Simulation summary

Q: What does PBE give for ordered Sn0.2Si0.8 (space group #8)?
A: The volume is 23.1 Å^3/atom.

Task: estimate the SevenNet-0 (machine-learned potential) result for O1 Pd1 (space group #131) (lattice parameters set to NiO values) (remark: without LO-TO splitting).
Answer: top zone-centre optical mode 662 cm^-1

Task: estimate the LDA result for ordered InP0.5As0.5 (space group #8) (-0.8% (001) biaxial strain).
Answer: ΔE vs. the undeformed cell 1.392 meV atom⁻¹ and mean in-plane normal stress in the tension-positive convention -1.079 GPa

Task: estimate the HSE06@PBE result for Sr2NbGaO6 (space group Fm-3m).
Answer: calculated direct band gap 5.272 eV
Measurements on Sr2NbGaO6 (I4/m) find a band gap of 3.8 eV (powder, diffuse reflectance).